How well do first-principles methods describe C4H8N10O2 (P-1)?

Volume. Calculations give 8.92 Å³/atom with r2SCAN+rVV10. Measurements give 9.41 Å³/atom (296 K, diffraction).